Computed values

monoclinic CdZn$_3$O$_4$ (space group Pm) by PBE+D3 → theoretical smallest direct gap 0.359 eV; vs measured: CdZn3O4 (alloy, P63mc): band gap = 2.46 eV (film, near-band-edge luminescence)